First-principles data

Within PET-OMAD-S (machine-learned potential), TaHfB4 [P6/mmm] is found to have a V/N of 9.3 Å³/atom.

Within PBEsol, Al2GeSe [I-42d] (+2% biaxial strain in the (001) plane) is found to have a strain-induced change in total energy of 5.039 meV atom⁻¹ and a mean biaxial stress (tension positive) of 1.668 GPa.

Within r²SCAN, Ni2AuGa [P4/mmm] (+1.2% biaxial strain in the (001) plane) is found to have a cell length a of 3.850 Å, a unit cell dimension c of 3.516 Å, a D_calc of 12.24 g/cc, a mean nearest-neighbour (NN) spacing of 2.607 Å, a min. Ga–1NN distance of 2.607 Å and a d_max from Ga to its first coordination shell of 2.722 Å.

Within PBEsol, NbLa2LiO6 [P21/c] (+1% biaxial strain in the (001) plane, other dimensions held) is found to have a lowest q = 0 optical phonon frequency ν_opt (minus sign if imaginary) of 62.30 cm^-1, an average high-frequency dielectric constant of 4.982 and an orientationally averaged refractive index in the long-wavelength limit of 2.232.

Within r2SCAN0, Cd4SbAsBr2 [I-4] is found to have a calculated band gap of 2.07 eV.

Within r²SCAN, Ga2AuPt3Mg4 [C2] (+1% biaxial strain in the (001) plane) is found to have a V/N of 17.9 Å³/atom.

Cu6PdPt [P4/mmm] was studied in MACE-MPA-0 (machine-learned potential), where its bulk modulus B0 equals 147 GPa.

Within PBEsol, CoCs2ClF5 [I4mm] (remark: doubtful) is found to have a bulk modulus B0 of 14 GPa.

Within HSE06, PtRhMoTa [Pmmm] is found to have a V/N of 15.1 Å³/atom.

In experiments on CoMnGe (hexagonal Ni2In-type, P63/mmc), the ordered moment is 2.4 μB (for Mn, NMR). Within LDA, Ni2In-type CoMnGe (+2.4% biaxial strain in the (10-10) plane) is found to have an electronic DOS in a window of about ±0.2 eV centered on the Fermi energy of 0.890 states/eV per atom, a spin polarization ratio near the Fermi energy of -32.71 % and a largest local spin magnetic moment μ_spin of 2.903 Bohr magnetons.

CrTi2 [Cmcm] (+2.4% uniaxial strain along [010]) was studied in PBEsol, where its electronic DOS in a window of about ±0.2 eV centered on the Fermi energy equals 1.528 states/eV per atom, its strain-induced change in total energy equals 3.294 meV atom⁻¹ and its applied uniaxial stress (σ > 0 for tension) equals 2.357 GPa.

Within PBEsol, CoFrF6 [R-3] is found to have a bulk modulus B0 of 10 GPa.

Hf4PtPd [P4/mmm] (+2.4% uniaxial strain along [001]) was studied in r²SCAN, where its electronic DOS in a window of about ±0.2 eV centered on the Fermi energy equals 0.568 states/eV per atom and its applied uniaxial stress (σ > 0 for tension) equals 1.782 GPa.

NaCuHgSnSe4 [I-4] (+1.2% biaxial strain in the (110) plane) was studied in SCAN0, where its calculated band gap equals 1.42 eV.

As measured, unstrained BaF2 (fluorite, Fm-3m) has a smallest direct gap of 11.0 eV (single crystal, Γ15-Γ1 interband transition, above exciton peak, reflection spectra). cubic BaF2 [Fm-3m] (-3% biaxial strain in the (001) plane) was studied in GW (G0W0 from PBE), where its calculated Eg^dir equals 9.855 eV.

Within GFN1-xTB (tight binding), ordered Sn0.125Ge0.625Si0.25 [Cmm2] (+4.5% biaxial strain in the (001) plane) is found to have an electronic DOS in a window of about ±0.2 eV centered on the Fermi energy of 0.074 states/eV per atom, a strain-induced change in total energy of 28.59 meV atom⁻¹ and a mean biaxial stress (tension positive) of 3.927 GPa.